Simulation summary

Calculations on a sheet of As₂Se₃ (C2/m) (1 layer) with PBE+D3(BJ) yield an E_vac − E_CBM of 4.34 eV.
With HSE06@PBE, we obtain for a sheet of rhombohedral BiI₃ (1 layer) an E_vac − E_CBM of 3.69 eV.
Calculations on a sheet of SnBiSbTe₄ (R3̄m) (2 layers) with HSE yield an E_vac − E_CBM of 4.33 eV.
With HSE06@PBE, we obtain for the (112̄0) surface plane of PbSnSSe (R3m) (4.2 Å film) an E_vac − E_CBM of 3.20 eV.
With GGA-PBEsol, we obtain for the (010) surface plane of orthorhombic MgSiN₂ (Pna2₁) (6.5 Å film) an E_vac − E_CBM of 2.78 eV.
Calculations on the (110) surface plane of chalcopyrite-type ZnSnP₂ (7.9 Å film) with PBEsol+D3 yield an E_vac − E_CBM of 4.55 eV. Experiment gives ZnSnP2 (chalcopyrite, I-42d) an electron affinity of 4.25 eV.
With GGA-PBE, we obtain for the (11-20) surface of Pb2SnS2Se (P3m1) (4.3 Å film) an E_vac − E_CBM of 3.23 eV.
With rev-vdW-DF2, we obtain for a sheet of CdPSe3 (R-3) (2 layers) an E_vac − E_CBM of 4.69 eV.
Calculations on a neutral missing N atom (VN) in a sheet of AlN (32-atom cell) with HSE06+D3(BJ) yield an E_vac − E_CBM of 2.30 eV.
Calculations on the (100) surface plane of Sr₂ZrTiO₆ (I4/m) (8.5 Å film) with GGA-PBE yield an E_vac − E_CBM of 3.10 eV.
Calculations on the (11-20) surface of NaYS2 (R-3m) (6.0 Å film) with PBE0@PBE yield an E_vac − E_CBM of 1.95 eV.
Calculations on the (100) surface plane of tetragonal YOF (9.5 Å film) with revTPSS yield an E_vac − E_CBM of 1.00 eV.
Calculations on the (010) surface plane of In₂Ga₂AlP₅ (Cm) (7.9 Å film) with GGA-PBEsol yield an E_vac − E_CBM of 4.17 eV.
Calculations on a sheet of ZrSSe with GGA-PBE yield an E_vac − E_CBM of 5.19 eV.
Calculations on a sheet of 3R-MoSe₂ (3 layers) with TPSS (remark: doubtful) yield an E_vac − E_CBM of 4.12 eV.
Calculations on a sheet of HfZrS₄ (C2/m) (1 layer) with optB88-vdW yield an E_vac − E_CBM of 5.62 eV.
With HSE, we obtain for the (110) surface of 3C-SiC (F-43m) (9.2 Å film, hydrogen-capped) an E_vac − E_CBM of 2.77 eV.
With LDA, we obtain for a sheet of Ti₂N₂ClBr (Pmm2) (2 layers) (remark: doubtful) an E_vac − E_CBM of 5.88 eV.
Calculations on the (11-20) surface of GaAlAsBi (R3m) (4.3 Å film) with LDA yield an E_vac − E_CBM of 3.91 eV.
Calculations on the (010) surface plane of In₂GaAs₃ (Imm2) (12.6 Å film) with GGA-PBEsol yield an E_vac − E_CBM of 4.28 eV.
With GGA-PBEsol, we obtain for the (010) surface of alpha-PbF2 (Pnma) (3.9 Å film) an E_vac − E_CBM of 2.36 eV.
Calculations on the (001) surface plane of wolframite InTaO₄ (P2/c) (5.2 Å film) with r²SCAN+rVV10 yield an E_vac − E_CBM of 3.81 eV.
Calculations on a sheet of PtPdSe2S2 (Pc) (1 layer) with HSE06@PBE yield an E_vac − E_CBM of 4.25 eV.
Calculations on the (110) surface of ScAlN2 (P4/mmm) (6.4 Å film) with r²SCAN+D3(BJ)-ATM yield an E_vac − E_CBM of 1.94 eV.
With rev-vdW-DF2, we obtain for a sheet of SnZnS₂ (R3m) (4 layers) (remark: doubtful) an E_vac − E_CBM of 4.51 eV.
Calculations on a sheet of AlBN₂ with LDA yield an E_vac − E_CBM of 2.17 eV.
Calculations on the (110) surface plane of chalcopyrite CuInTe₂ (4.3 Å film) with HSE yield an E_vac − E_CBM of 3.50 eV.
Calculations on the (010) surface plane of Al₃NPSb (Cm) (3.6 Å film) with GGA-PBEsol yield an E_vac − E_CBM of 3.90 eV.
Calculations on the (010) surface plane of demicheleite-(I) (BiSI) (4.2 Å film) with GGA-PBEsol yield an E_vac − E_CBM of 4.15 eV. Experimentally, BiSI (Pnma) has an electron affinity of 4.3 eV (film, nanostructure, UPS ionisation energy minus optical gap).
With LDA, we obtain for a sheet of CaH2O2 (P-3m1) (3 layers) an E_vac − E_CBM of 1.09 eV.
Calculations on a sheet of skippenite (Bi2Se2Te) (R-3m) (3 layers) with PBEsol+D3 yield an E_vac − E_CBM of 4.93 eV.
With r²SCAN, we obtain for a sheet of CoBr₂ an E_vac − E_CBM of 5.21 eV.